Calculated properties

Zr₄TeS₁₁ (space group Pm) by r2SCAN+rVV10 -> magnetic moment 0.0 μ_B/atom
AgSbTe4 (space group Cmcm) by rev-vdW-DF2 -> magnetic moment 0.0 μ_B/atom
zircon-type ScPO4 (space group I41/amd) by hybrid DFT (HSE06) -> calculated band-gap energy 6.7 eV; vs lab value: optical gap 7.0 eV (single crystal, excitonic)
Sn₂Tl₂TeS₄ (space group C2/c) by r2SCAN+rVV10 -> cell volume per atom 28 Å³/atom
AlGe8Sb (space group R3m) by r2SCAN+rVV10 -> cell volume per atom 24 Å³/atom
Bi₂Ca (space group Cmcm) by rev-vdW-DF2 -> cell volume per atom 31 Å³/atom; vs lab value: volume 30.82 Å³/atom (diffraction)
NbRhGe (space group Pnma), (112) surface by r2SCAN+rVV10 -> surface energy 2.3 J m⁻²
Be2(BO3)(OH) (space group Pbca) by DFT (r2SCAN) -> modulus of rigidity 66 GPa, Young's modulus of elasticity 156 GPa
CuRhSe4 (space group P21/c), spin-orbit: if heavy by isotropic Eliashberg theory in r2SCAN -> Tc from the isotropic Eliashberg equations using r2SCAN with any SOC correction applied 0.2 K
Zn3Ga4 (space group R-3) by DFT (r2SCAN) -> density ρ 6.98 g/cm³, decomposition energy ΔEd (compound minus competing phases) 111 meV/atom, cohesion energy 2.14 eV/atom, electronic density of states at the Fermi level N(EF) 0.32 per eV per atom
HfV3O9 (space group Cmc21) by r2SCAN+U -> formation energy per atom -2.7 eV/atom
L12 Ni₃Ge (211) surface (space group Pm3̄m) by DFT (r2SCAN) -> electron work function 4.6 eV